DFT results

The (100) surface of GaAlNAs (Pmn21) (8.7 Å film) was studied in PBEsol+D3, where its conduction band minimum below the vacuum level equals 3.97 eV.
Cd3Zn2Se2Te3 (R3m) was studied in Stillinger-Weber (force field) (remark: without LO-TO splitting), where its highest Γ-point phonon frequency equals 293 cm⁻¹.
intermetallic TiMo11 (Cmmm) was studied in EAM (force field) (remark: without LO-TO splitting), where its highest Γ-point phonon frequency equals 293 cm⁻¹.
Within GGA-PBEsol, the (010) facet of SrWO4 (strontium tungsten oxide) (P2/c) (11.6-Å-thick slab) is found to have a mean nearest-neighbour (NN) spacing of 1.897 Å, a separation of the film's two opposite outermost atomic planes of 10.58 Å and a shortest nearest-neighbor distance of 1.769 Å.
A Cl dopant on a Se site in VSnS3Se (Ima2) (dopant: Cl, 25%) was studied in HISS, where its net magnetic moment of the simulation cell (spin only) equals 5.002 μB and its maximum atom-resolved spin moment equals 1.820 μB.
Ru2Ge3 (I4/mmm) was studied in DFT-LDA, where its magnetic moment per atom equals 0.12 μB/atom.
The (100) facet of Fe8Co2Si (iron cobalt silicide) (C2/m) (13.7-Å-thick slab) was studied in HISS (remark: doubtful: it includes the strain energy of another functional's geometry), where its surface formation energy equals 2.23 J/m².
Within MGGAC, intermetallic MgAu6Ag (P-6m2) is found to have a density of states within about 0.4 eV of the Fermi energy of 0.280 states/eV per atom.
Within r²SCAN, the (110) facet of chalcopyrite GaAlAs2 (14.0-Å-thick slab) is found to have a conduction band minimum below the vacuum level of 4.24 eV.
Within DFT-LDA, Zn4S2SeTe (I-4) is found to have a calculated largest eigenvalue gap in the neighborhood of the Fermi level of 1.280 eV and a calculated electronic gap between occupied and empty levels of 1.280 eV.
Fe substituting for Ta (site 1 of 2) in 6R-TaS2 (R3m) (1 in 8) was studied in HSE, where its density of states within about 0.4 eV of the Fermi energy equals 0.319 states/eV per atom.
Within HSE, the (110) surface of NaAg2Cl3 (I4/mmm) (11.0 Å film) is found to have a VBM depth below vacuum of 6.45 eV.
O substituting for S in Pd3In2S2 (R-3m) (1 in 8) was studied in r²SCAN, where its density of states within about 0.4 eV of the Fermi energy equals 0.409 states/eV per atom.
intermetallic FeRh4AuGa2 (P4/mmm) was studied in r2SCAN-L, where its density of states within about 0.4 eV of the Fermi energy equals 0.707 states/eV per atom, its spin polarization near the Fermi level equals -2.05 % and its maximum atom-resolved spin moment equals 3.123 μB.
A neutral Br-site vacancy (1-fold site) in VS2N3Br2 (P-1) (32-atom simulation cell, with respect to the elemental phases) was studied in HSE06+D3(BJ) (remark: doubtful: it includes the strain energy of another functional's geometry), where its E_f equals 1.21 eV.
Ag2SbAsSe2 (Pmn2_1) was studied in GGA-PBEsol, where its formation energy per atom equals -0.03 eV atom⁻¹.
Within GGA-PBEsol, CsCeCuS3 (cesium cerium copper sulfide) (Cmcm) is found to have a lattice parameter a of 3.999 Å, a unit cell dimension b of 15.06 Å and a cell length c of 10.31 Å. Experimentally, it has a = 4.024, b = 15.154, c = 10.353 Å (single crystal, 173 K, single-crystal X-ray diffraction, on the paper's own axes).
Sr5Si2As (I4/mcm) was studied in r²SCAN, where its density of states within about 0.4 eV of the Fermi energy equals 0.307 states/eV per atom.
A neutral In interstitial in Sc2RhIn8 (P4/mmm) (33-atom cell) was studied in r2SCAN+rVV10, where its density of states within about 0.4 eV of the Fermi energy equals 0.394 states/eV per atom.
Within PET-OMat-S (machine-learned potential), Ba3Ga2Si4 (barium gallium silicide) (C2/m) is found to have a V/N of 26.5 Å³ per atom.
Within GGA-PBEsol, Nb4CrFeB4 (niobium chromium iron boride) (P4/m) is found to have a formation energy per atom of -0.69 eV atom⁻¹.
intermetallic Mg2CoAl3 (P6_3/mmc) was studied in r2SCAN-L, where its density of states within about 0.4 eV of the Fermi energy equals 0.512 states/eV per atom.
Within RS-DDH, KMg3CdP3 (potassium magnesium cadmium phosphide) (Pmm2) is found to have a calculated E_g of 1.91 eV.
A nanosheet of Ga6Te2Se3S (Cm) (2 ML) was studied in revTPSS, where its calculated E_g equals 1.57 eV.
Within GGA-PBEsol, the (100) facet of intermetallic Ta4In (C2/m) (13.5-Å-thick slab) is found to have an E_vac − E_F of 4.40 eV.
Within GGA-PBEsol, a neutral Co-site vacancy (site 3 of 5) in FeCo14Ge (iron cobalt germanide) (P4/mmm) (32-atom simulation cell, with respect to the elemental phases) is found to have an E_f of 2.00 eV.
Within r²SCAN, neutral O in an interstitial position in intermetallic NiAl (I4_1/amd) (cell size N_atoms = 36) is found to have a maximum displacement of a host atom from its unrelaxed position of 0.413 Å.
Within HSE, a neutral Th-site vacancy in ThSi2 (thorium silicide) (P6/mmm) (cell size N_atoms = 24) (remark: doubtful) is found to have a density of states within about 0.4 eV of the Fermi energy of 0.473 states/eV per atom.
Zr2Nb3TaGe4 (zirconium niobium tantalum germanide) (Pm) was studied in DFT-LDA (remark: doubtful: it includes the strain energy of another functional's geometry), where its formation energy per atom equals -0.63 eV atom⁻¹.
The (110) facet of Rb2Co2NiS4 (rubidium cobalt nickel sulfide) (Fmmm) (9.8-Å-thick slab) was studied in r²SCAN, where its magnetic moment per atom equals 0.33 μB/atom.
Within SevenNet-l3i5 (machine-learned potential), a Hf dopant on a Ca site in cubic CaSiO3 perovskite (on 1 of 8 sublattice sites) (remark: doubtful: the cell's symmetry or starting geometry may have kept it from a lower structure) is found to have a substitutional energy of 3.87 eV.
Within PET-OMat-S (machine-learned potential), Cr2SnSi3 (chromium tin silicide) (C2) is found to have a Debye characteristic temperature from elastic data of 475.4 K.